First-principles data

Crystal & Space group & Case & Method & Volume [Å³/atom] & measured \\
\hline
ReMo$_{3}$S$_{8}$ & P$\bar{6}$m2 & - & optB88-vdW & 18 & - \\
PbSi5C4Ge2 & P3m1 & - & SevenNet-0 (machine-learned potential) & 15 & - \\
GeO$_{2}$ & C2/c & - & PBEsol & 16 & GeO2 (P42/mnm): volume 9.26 Å³/atom (diffraction) \\
CsCl-type CsI & Pm-3m & at 1.5 GPa & PBEsol+D3(BJ) & 39 & CsI (Pm-3m) at ambient pressure: volume 47.62 Å³/atom (diffraction) \\